Calculations on zinc-blende BeS (F-43m) (+1.5% biaxial strain in the (110) plane) with HSE06 hybrid DFT yield a computed Eg of 4.08 eV. Experiment gives unstrained BeS (F-43m) a band gap of 5.5 eV.
With TPSS, we obtain for InTe (Fm-3m) a computed Eg of 0.00 eV. Measurements on InTe (tetragonal TlSe-type, I4/mcm) find a band gap of 0.4 eV (77 K, scanning tunnelling spectroscopy).
With DFT-LDA, we obtain for Si3Ge2Sn (Imm2) a computed Eg of 0.31 eV.
With DFT-LDA, we obtain for MoIr5 (Cmmm) a computed Eg of 0.00 eV.
With TM, we obtain for TaNb2C3 (P-62c) a computed Eg of 0.00 eV.
With DSH, we obtain for Sr2TlInBr6 (R3) a computed Eg of 5.54 eV.
With HSEsol+SOC, we obtain for Ga2Al4N5P (P3m1) ((11-20)-plane biaxial strain: +0.75%) a computed Eg of 0.00 eV.
Calculations on Ag2Zn (I4/mmm) with LAK yield a computed Eg of 0.00 eV.
Calculations on AgAlSe2 (P3m1) ((0001)-plane biaxial strain: -1.5%) with HSE06 hybrid DFT yield a computed Eg of 1.81 eV. In experiments on unstrained AgAlSe2 (I-42d), the band gap is 2.55 eV.
With HSE06 hybrid DFT, we obtain for ordered In0.25Al0.75Sb (R3m) a computed Eg of 1.42 eV.
With DD-r2SCANH, we obtain for Ba2SH2 (P-3m1) (at a pressure of 6 GPa) a computed Eg of 3.82 eV.
With DFT-LDA, we obtain for Ag2AlBTeSe3 (P1) a computed Eg of 1.04 eV.